DFT results

Bi2Sb2SeTe5, sheet, +1.5% uniaxial strain along a shortest lattice vector
functional: RPBE
E_vac − E_VBM: 5.1 eV

GeBi2S2Te2, 2D sheet
functional: PET-OMat-S (machine-learned potential)
lowest zone-center optical phonon frequency (negative if imaginary): 26.93 cm^-1

Co5Ru (space group C2/m), -3% equibiaxial strain in (100), other strain components zero
functional: PET-OMat-S (machine-learned potential)
strain-induced change in total energy: 26.37 meV atom⁻¹
average in-plane stress (tensile positive): -12.35 GPa

MnCl3 (space group P3212)
functional: LDA
remark: not the ground state
magnetic moment per atom: 1.0 Bohr magnetons per atom

rutile NiF2 (space group P42/mnm), +2.4% biaxial strain in the (001) plane
functional: LAK
largest on-site spin moment: 1.759 μB
experimental value: unstrained NiF2 (rutile with small orthorhombic distortion below TN, P42/mnm): ordered moment = 1.96 μB (single crystal, for Ni, 10 K, high-energy nonresonant magnetic x-ray diffraction)

hcp Os
functional: r²SCAN
Debye temperature from elastic constants: 480.4 K
experimental value: Debye temperature = 500 K (0 K)

ReSSe (space group P-3m1), +1% equibiaxial strain in (0001)
functional: PBE
near-Fermi-level density of states (DOS, window half-width ≈ 0.2 eV): 0.842 states/eV per atom

MoNbSe2S2 (space group P-6m2)
functional: GFN1-xTB (tight binding)
remark: doubtful: it relaxed to a cell whose proportions differ from the given one's by over 8%
near-Fermi-level density of states (DOS, window half-width ≈ 0.4 eV): 0.551 states/eV per atom
total energy with respect to the P3m1 configuration with 40% unlike-atom pairs: -0.335 meV atom⁻¹